formula; space group; system; method; remark; cell volume per atom [Å³ per atom]; measured
Au₂CuIn; I4/mmm; -; PBEsol; -; 17; -
InGaNBi; P3m1; -; HSE06; -; 23; -
CaSn₃PbS₅; Imm2; -; r2SCAN; -; 25; -
CdPbSe₂; P4/mmm; -; rVV10; -; 28; -
Mg₂ZnN₂; C2/m; -; r2SCAN+D3(BJ); -; 13; -
Pd₂Si; I4/mmm; -; LDA; -; 14; Pd2Si (P-62m): volume = 13.94 Å³/atom (diffraction)
Cd₂Sn₂As₂BiSb; C2; -; r2SCAN; -; 32; -
MgZn2O3; P3m1; +4.5% biaxial strain in the (0001) plane; rigid-ion Morse (force field); -; 12; -
CdSbCl; P2₁/m; -; r2SCAN+D3(BJ); doubtful: it relaxed to a cell whose proportions differ from the given one's by over 8%; 29; -
Li₄CuSi; P4/mmm; -; PET-OMat-S (machine-learned potential); -; 19; -
TaPd; P4/nmm; +1.6% uniaxial strain along [100]; PBEsol; -; 16; -
PbNb2O6; C2/m; +3% biaxial strain in the (001) plane; PBEsol; -; 15; unstrained PbNb2O6 (R3m): volume = 13.62 Å³/atom (diffraction)